First-principles data

crystal, space group, case, functional, remark, result, expt.
orthorhombic NbCoMo4, #35, -, GGA-PBEsol, -, V/N 14.8 Å³/atom, -
orthorhombic Pt3Zn2Al, #65, -, PET-OMat-S (machine-learned potential), without LO-TO splitting, highest Γ-point phonon frequency 323 1/cm, -
monoclinic In3PAsSb, #8, -, DFT-LDA, doubtful: it includes the strain energy of another functional's geometry, E_form -0.14 eV/atom, -
trigonal GaAl3As4, #156, -, DD-PBE0, -, calculated direct band gap 1.786 eV, "Ga0.25Al0.75As (alloy, F-43m): smallest direct gap = 2.42 eV (300 K, Schottky barrier photoresponse)"
tetragonal Ti2NbAu, #123, on the lattice of Zr2NbAu, DFT-LDA, -, calculated energy band gap 0.00 eV, -
tetragonal In2GaAlSb4, #82, -, PET-MAD-S 1.6 (machine-learned potential), -, E_form -0.24 eV/atom, -
VS2, P63mc, -, rVV10, -, lowest optical-branch frequency at the BZ center (negative for an imaginary mode) 30.77 1/cm, -
orthorhombic CaPd2As2P2, #71, -, rev-vdW-DF2, doubtful: the cell and its end members may not have kept one structure, ΔE_mix vs. I4/mmm CaPd2P4 and I4/mmm CaPd2As4 31.82 meV per atom, -
ZrTi2VGe2, P4mm, -, r²SCAN, -, density ρ 6.369 g/cm³; mean nearest-neighbour (NN) spacing 2.659 Å; a-axis length 3.705 Å; c-axis length 7.280 Å; V-site bond length averaged over the 5 nearest neighbours 2.711 Å, -
orthorhombic MgZnLa4N4, #65, -, WC, -, E_form -1.28 eV/atom, -
tetragonal Bi2O2Te (bismuth oxytelluride), #139, +1.6% biaxial strain in the (110) plane, MN12-L, -, DOS within ~0.2 eV of EF 0.049 states/eV per atom, -
monoclinic W2TiC2Si, #8, -, DFT-LDA, -, DOS within ~0.2 eV of EF 0.342 states/eV per atom, -
trigonal Rb2InScS4, #164, -, PET-MAD-S 1.6 (machine-learned potential), -, lowest optical-branch frequency at the BZ center (negative for an imaginary mode) 48.01 1/cm, -
trigonal TiSb2O6F2, #147, -, SevenNet-l3i5+D3(BJ) (machine-learned potential), -, E_form -1.83 eV/atom, -
triclinic ZnScAlSe3Te, #1, -, HSE, -, calculated direct band gap 2.469 eV, -
monoclinic In5P2As2Sb, #8, +0.8% uniaxial strain along [100], r²SCAN, -, longest P bond length in the first coordination shell 2.595 Å; mean strain normal to the load axis -0.187 %, -
trigonal Ti2NbAlC2, #156, -, GGA-PBEsol, -, DOS within ~0.4 eV of EF 0.328 states/eV per atom; modulus of rigidity (Hill average) 133.0 GPa; modulus of elasticity (Hill average) 319.6 GPa; elastic stiffness coefficient c11 363.1 GPa; elastic stiffness coefficient c12 91.14 GPa; elastic stiffness coefficient c13 98.88 GPa, -
rhombohedral Cd4PbSTe4, #160, -, r²SCAN, -, V/N 35.1 Å³/atom, -
monoclinic Ca2CrSbO6, #12, -, HISS, -, magnetization M 0.30 μ_B/atom, "Ca2CrSbO6 (P21/c): saturation moment per atom = 0.235 μB (polycrystal, 2 K, magnetization)"
WRuIrRh, Pmmm, -, RPA@r2SCAN, -, E_form -0.23 eV/atom, -
monoclinic Li2BiSbS4, #10, -, TASK, doubtful, average electron effective mass 0.37 m_e, -
monoclinic Sn2O3 (ditin trioxide), #14, -1.5% biaxial strain in the (001) plane, r²SCAN, -, longest Sn bond length in the first coordination shell 2.232 Å; strain perpendicular to the (001) plane 1.176 %, -
cubic NiAl7, #225, -, HSE, doubtful: it includes the strain energy of another functional's geometry, E_form -0.11 eV/atom, -
hexagonal Pt5Ga, #189, -, r²SCAN, without LO-TO splitting, highest Γ-point phonon frequency 178 1/cm, -
cubic Ta6PtAg, #200, -, HSE, "doubtful: the average over energy may be far from the value at the Fermi level itself, and can even change the other way", DOS within ~0.2 eV of EF 0.875 states/eV per atom, -
monoclinic Ti2MoZr6N3, #12, -, r²SCAN, -, smallest first-neighbour distance of molybdenum 2.060 Å; longest Mo bond length in the first coordination shell 2.060 Å, -
BaIrRhO6, P312, -, HISS, doubtful, calculated direct band gap 1.125 eV, -
rhombohedral ScAlN2, #166, -, WC, -, V/N 9.8 Å³/atom, -
cubic Nb6PtAg, #200, -, optB88-vdW, -, DOS within ~0.2 eV of EF 1.255 states/eV per atom, -
Mo2IrNi, P4/mmm, -, r2SCAN+rVV10, -, E_form -0.14 eV/atom, -
tetragonal BaFe2C2, #139, -, r²SCAN, -, V/N 13.8 Å³/atom, -
monoclinic BaSrPtCl, #11, -, r2SCAN+SOC, -, DOS within ~0.2 eV of EF 0.404 states/eV per atom, -